With DFT-PBEsol, we obtain for the (100) MgB2C2 surface [Pbcn] a work function of 2.74 eV.
Calculations on tetradymite (Bi2Te2S) [R-3m] with DFT-HSE06 yield a theoretical least direct gap of 0.66 eV. Measurements on it find a band gap of 0.22 eV (polycrystal, from the Seebeck coefficient against temperature).